{"formula": "Ti4MoAl", "sg": "P4/mmm", "xc": "DFT (PBEsol)", "mean atomic volume [Å³/atom]": 15.9}
{"formula": "BaSbAs", "sg": "P21/m", "xc": "hybrid DFT (HSE06)", "mean atomic volume [Å³/atom]": 32.5}
{"formula": "Mo2P3", "sg": "P-6m2", "xc": "r²SCAN+SOC", "mean atomic volume [Å³/atom]": 15.6}
{"formula": "Li2SiS3", "sg": "Cc", "xc": "SevenNet-l3i5 (machine-learned potential)", "mean atomic volume [Å³/atom]": 19.9}
{"formula": "Rb4SSe", "sg": "R-3m", "xc": "r²SCAN+rVV10", "mean atomic volume [Å³/atom]": 40.2}
{"formula": "Nb3Mo5", "sg": "Fmmm", "xc": "PET-MAD-S 1.6 (machine-learned potential)", "mean atomic volume [Å³/atom]": 16.5}
{"formula": "Cu3Au-type PtCu3", "case": "at 3 GPa", "xc": "PET-OMAD-S (machine-learned potential)", "mean atomic volume [Å³/atom]": 12.1}
{"formula": "hcp Ir", "measured": "Ir (Fm-3m): volume 14.15 Å³/atom (diffraction)", "xc": "PET-OMat-S (machine-learned potential)", "mean atomic volume [Å³/atom]": 14.6}
{"formula": "K3AlGa2O6", "sg": "C2/m", "xc": "hybrid DFT (HSE06)", "mean atomic volume [Å³/atom]": 11.8}
{"formula": "Sn3O4", "sg": "Pbam", "xc": "DFT (r2SCAN)", "mean atomic volume [Å³/atom]": 16.5}
{"formula": "BeNbOsGa", "sg": "F-43m", "xc": "PET-MAD-S 1.6+D3(BJ) (machine-learned potential)", "mean atomic volume [Å³/atom]": 13.9}
{"formula": "Ge3Si2C", "sg": "P3m1", "xc": "HISS", "mean atomic volume [Å³/atom]": 17.8}